First-principles data

| crystal | symmetry | method | result | experiment |
|---|---|---|---|---|
| NiPt | C2/m | DFT (PBEsol) | density of states within about 0.4 eV of the Fermi level 1.459 states/eV per atom; spin polarisation near the Fermi level -40.41 %; largest spin moment on one atom 0.755 μB | Ni0.5Pt0.5 (alloy, Fm-3m): ordered moment = 0.28 μB (for Ni, magnetic diffuse neutron scattering) |
| Hf$_{3}$NbC$_{2}$Si$_{2}$ | P3m1 | DFT (r2SCAN) | density of states within about 0.4 eV of the Fermi level 0.392 states/eV per atom | - |